According to HSE06, CdGeP2 chalcopyrite has a computed least direct gap of 1.75 eV. As measured, CdGeP2 (I-42d) has a band gap of 1.72 eV.
According to r²SCAN, CrMn2SbO6 in R3, No. 146 (temperature: 300) has a share of the heat-carrying phonons' scattering that is by four-phonon collisions at 300 K by the Boltzmann equation in r2SCAN of 8.3 % and a free path beyond which half of the heat is carried at 300 K by the Boltzmann equation in r2SCAN of 65.9 nm.
According to r²SCAN, the (20-23) surface of Hf4GaN2 in P63/mmc has a surface energy of 2.09 J/m².
According to Boltzmann equation in the hybrid HSE06, Ga4HgP4Se in R3m, No. 160 (temperature: 300) has a mean lattice thermal conductivity at 300 K by the Boltzmann equation in HSE06 of 5.66 W/(m K), a lattice thermal conductivity in its worst direction at 300 K by the Boltzmann equation in HSE06 of 1.54 W/(m K), a ratio of the best direction's lattice thermal conductivity to the worst's at 300 K by the Boltzmann equation in HSE06 of 5.02, a mean width of the phonons, as a share of their frequency, at 300 K by the Boltzmann equation in HSE06 of 1.72 % and a share of the lattice thermal conductivity that is tunnelling between modes at 300 K by the Boltzmann equation in HSE06 of 1.75 %.
At the strained cells' stresses (r2SCAN+rVV10) level, 2H β-GaSe shows a longitudinal modulus, as AMSET was given it of 58 GPa.
According to r²SCAN, VLiK2O4 in C2/m, No. 12 has a highest vibration at Γ, without the longitudinal shift of 882 cm⁻¹, a scattering efficiency of the strongest Raman line between 700 and 1400 cm⁻¹ of 64.0 10⁻⁹ per cm and steradian, a share of the strongest Raman line between 700 and 1400 cm⁻¹ in the spectrum's area of 21 % and a scattering efficiency of all the Raman lines between 700 and 1400 cm⁻¹, longitudinal ones aside of 137.7 10⁻⁹ per cm and steradian.
According to r²SCAN, the (210) SnZn2GeN4 surface in Pc, No. 7 (remark: may be polar) has a surface energy of 1.70 J/m².
According to AMSET without the carriers' screening of phonons (r2SCAN's bands fitted to HSE06's, with spin-orbit coupling), β-InSe has a mobility of electrons at 600 K by AMSET of 227 cm²/(V s), a peak power factor with electrons at 600 K by AMSET of 5.4 μW/(cm K²), a Seebeck coefficient with 10¹⁹ electrons per cm³ at 600 K by AMSET of -147 μV/K, a peak figure of merit with electrons at 600 K for an assumed lattice of 0.27, a mobility of electrons at 600 K by AMSET along the second-best axis of 193 cm²/(V s) and a rate at which polar phonons scatter electrons in the pure crystal at 600 K of 54.5 per ps.
According to r2SCAN+U, Ni3K2F8 in R-3m, No. 166 (remark: the magnetic order is undecided) has a net magnetic moment of 0.46 μB per atom.
At the HSE06 level, GaSc3S6 in R3, No. 146 shows a computed band gap of 2.12 eV.
At the HSE06, on the structure from r2SCAN, of the electrons alone, at long wavelengths level, Al3GaO6 in R-3, No. 148 shows a birefringence in HSE06 of 0.013 and a refractive index in HSE06 of 1.798.
According to r2SCANh, Sc2GeTe4 in C2/m has a computed least direct gap of 1.35 eV, a computed band gap with spin-orbit coupling of 0.76 eV, a density of 5.33 g/cm³ and an energy above competing phases of 56 meV/atom.